formula	space group	system	functional	remark	result	observed
HfGeSi₄N₈	Pm	neutral vacant silicon site (Va(Si)) (site 2 of 4), simulation box of 42 atoms	PBEsol	doubtful: the moment doesn't fit the electron count, so bands are partly filled on this k-mesh	calculated widest band gap in the vicinity of the Fermi level 1.715 eV; calculated HOMO-LUMO energy gap ΔEHL 0.000 eV	-
LiBaP	P31m	-	WC	-	calculated widest band gap in the vicinity of the Fermi level 0.646 eV; calculated HOMO-LUMO energy gap ΔEHL 0.646 eV	-
ordered W₀.₅Mo₀.₅SeTe	P3m1	neutral tellurium antisite on the selenium site (Te(Se)) (next to 3 Mo), simulation box of 24 atoms	HSE06	-	calculated widest band gap in the vicinity of the Fermi level 1.021 eV; calculated HOMO-LUMO energy gap ΔEHL 1.021 eV	-
SnGe₃Si₈	P1	-	HSE06@PBE	-	calculated widest band gap in the vicinity of the Fermi level 0.717 eV; calculated HOMO-LUMO energy gap ΔEHL 0.717 eV	-
MgMnO₂	C2/m	-	HSE06	-	calculated widest band gap in the vicinity of the Fermi level 3.601 eV; calculated HOMO-LUMO energy gap ΔEHL 3.601 eV; largest on-site spin moment 4.533 μB	-
ZnSe₂O₅	Pbcn	-	revPBE+D3(BJ)	-	calculated widest band gap in the vicinity of the Fermi level 2.975 eV; calculated HOMO-LUMO energy gap ΔEHL 2.975 eV	-
Ga₆P₅As	Cm	-	r2SCAN	-	calculated widest band gap in the vicinity of the Fermi level 0.942 eV; calculated HOMO-LUMO energy gap ΔEHL 0.942 eV	-
ordered Mg₀.₅Cd₀.₅Se	P6₃mc	bromine replacing selenium (Br(Se)) (next to 1 Cd and 3 Mg), dopant: Br, 25%	PBE	-	calculated widest band gap in the vicinity of the Fermi level 0.813 eV; calculated HOMO-LUMO energy gap ΔEHL 0.000 eV	-
CuAu-ordered Al₀.₅Ga₀.₅N	P4̄m2	-	HSE06@PBE	-	calculated widest band gap in the vicinity of the Fermi level 4.178 eV; calculated HOMO-LUMO energy gap ΔEHL 4.178 eV	-
GaBP2	R3m	Pb substituting for Ga, 1 in 7	r2SCAN	doubtful	calculated widest band gap in the vicinity of the Fermi level 0.411 eV	-
BN	P-6m2	C substituting for N (site 1 of 2), 7.14% C	HSE06	-	calculated widest band gap in the vicinity of the Fermi level 3.064 eV; calculated HOMO-LUMO energy gap ΔEHL 1.243 eV; total spin magnetic moment of the cell 0.999 μB; largest on-site spin moment 0.318 μB	undoped BN (P-6m2): optical gap = 6.04 eV (deep-UV cryogenic micro-photoluminescence of the exciton)
HfSnS₂Se₂	P3m1	-	HSE06	-	calculated widest band gap in the vicinity of the Fermi level 1.277 eV; calculated HOMO-LUMO energy gap ΔEHL 1.277 eV	-
ordered Mg₀.₇₅Zn₀.₂₅O	Pmm2	neutral vacant oxygen site (Va(O)) (site 2 of 4), +0.75% biaxial strain in the (010) plane (hexagonal {0001}), 32-atom supercell	HSE06@PBE	-	calculated widest band gap in the vicinity of the Fermi level 2.588 eV; calculated HOMO-LUMO energy gap ΔEHL 2.588 eV	-
rhombohedral perovskite LaAlO₃	-	-	TPSS	-	calculated widest band gap in the vicinity of the Fermi level 4.059 eV; calculated HOMO-LUMO energy gap ΔEHL 4.059 eV	band gap = 5.6 eV (single crystal, optical measurement)
β-GaSe	P63/mmc	Si substituting for Ga, under -0.8% of biaxial strain in the (0001) plane, 1 in 16	PBE+D3	-	calculated widest band gap in the vicinity of the Fermi level 0.739 eV; calculated HOMO-LUMO energy gap ΔEHL 0.000 eV	undoped GaSe (P63/mmc): band gap = 2.0 eV
In5P4Sb	I-4m2	Mg substituting for In (site 3 of 3), 10% Mg	PBEsol	-	calculated widest band gap in the vicinity of the Fermi level 0.282 eV; calculated HOMO-LUMO energy gap ΔEHL 0.000 eV	-
wurtzite InN	-	-	HSE06	-	calculated widest band gap in the vicinity of the Fermi level 0.563 eV; calculated HOMO-LUMO energy gap ΔEHL 0.563 eV	band gap = 0.7 eV (approximate)
2H-WS₂	-	-	HSE06	-	calculated widest band gap in the vicinity of the Fermi level 1.592 eV; calculated HOMO-LUMO energy gap ΔEHL 1.592 eV	band gap = 1.35 eV (2H)
ordered In₀.₅Al₀.₅As₀.₅P₀.₅	Pmm2	neutral phosphorus antisite on the arsenic site (P(As)), simulation box of 32 atoms	PBE	-	calculated widest band gap in the vicinity of the Fermi level 1.135 eV; calculated HOMO-LUMO energy gap ΔEHL 1.135 eV	-
NaTaN₂	R3̄m	neutral vacant tantalum site (Va(Ta)), simulation box of 28 atoms	PBEsol	doubtful: the moment doesn't fit the electron count, so bands are partly filled on this k-mesh	calculated widest band gap in the vicinity of the Fermi level 1.811 eV; calculated HOMO-LUMO energy gap ΔEHL 0.000 eV	-
CaPbTi₂O₆	P4mm	neutral lead antisite on the titanium site (Pb(Ti)) (site 1 of 2), simulation box of 40 atoms	MS2	-	calculated widest band gap in the vicinity of the Fermi level 2.276 eV; calculated HOMO-LUMO energy gap ΔEHL 2.276 eV	-
Bi₂InSbTe₆	-	neutral antimony antisite on the bismuth site (Sb(Bi)) (site 1 of 2) in a sheet, simulation box of 20 atoms	HSE06@PBE	-	calculated widest band gap in the vicinity of the Fermi level 0.636 eV; calculated HOMO-LUMO energy gap ΔEHL 0.636 eV	-
BaAgAs	P6₃/mmc	-	HSEsol	-	calculated widest band gap in the vicinity of the Fermi level 0.561 eV; calculated HOMO-LUMO energy gap ΔEHL 0.561 eV	-
2H-PbI2	P-3m1	Sb substituting for Pb, under -0.75% of biaxial strain in the (0001) plane, 1 in 9	r2SCAN	-	calculated widest band gap in the vicinity of the Fermi level 2.245 eV; calculated HOMO-LUMO energy gap ΔEHL 0.000 eV	undoped PbI2 (P-3m1): band gap = 2.3 eV
BiTeF	P6₃mc	iodine replacing tellurium (I(Te)), substitution level 1/8	LDA	-	calculated widest band gap in the vicinity of the Fermi level 0.866 eV; calculated HOMO-LUMO energy gap ΔEHL 0.000 eV	-
ordered Sn₀.₅Ge₂Si₀.₅N₄	C2/m	-	revTPSS	-	calculated widest band gap in the vicinity of the Fermi level 1.540 eV; calculated HOMO-LUMO energy gap ΔEHL 1.540 eV	-
half-Heusler TaFeSb	F4̄3m	neutral antimony antisite on the iron site (Sb(Fe)), simulation box of 24 atoms	PBEsol	-	calculated widest band gap in the vicinity of the Fermi level 0.365 eV; calculated HOMO-LUMO energy gap ΔEHL 0.000 eV	undoped TaFeSb (F-43m): band gap = 0.53 eV (room-temperature FTIR reflectance)
SrBe₃O₄	P6̄2c	-	HSE06@PBE	-	calculated widest band gap in the vicinity of the Fermi level 5.639 eV; calculated HOMO-LUMO energy gap ΔEHL 5.639 eV	-
stishovite (SiO₂)	P4₂/mnm	neutral vacant silicon site (Va(Si)), simulation box of 48 atoms	PBEsol+D3(BJ)	doubtful: the moment doesn't fit the electron count, so bands are partly filled on this k-mesh	calculated widest band gap in the vicinity of the Fermi level 4.740 eV; calculated HOMO-LUMO energy gap ΔEHL 0.000 eV	undoped SiO2 (P42/mnm): optical gap = 8.75 eV (single crystal, 290 K, optical absorption threshold)
wurtzite CdTe	P63mc	-	revPBE+D3(BJ)	-	calculated widest band gap in the vicinity of the Fermi level 0.755 eV; calculated HOMO-LUMO energy gap ΔEHL 0.755 eV	CdTe (P63mc): band gap = 1.47 eV (film, UV-Vis absorption)
ordered In₀.₅Ga₀.₅S₀.₇₅Se₀.₂₅	P3m1	neutral selenium antisite on the gallium site (Se(Ga)) (site 2 of 2), simulation box of 32 atoms	PBE+D3(BJ)	-	calculated widest band gap in the vicinity of the Fermi level 0.668 eV; calculated HOMO-LUMO energy gap ΔEHL 0.000 eV	-
NaLaTi₂O₆	I4̄2m	-	TPSS	-	calculated widest band gap in the vicinity of the Fermi level 2.163 eV; calculated HOMO-LUMO energy gap ΔEHL 2.163 eV	-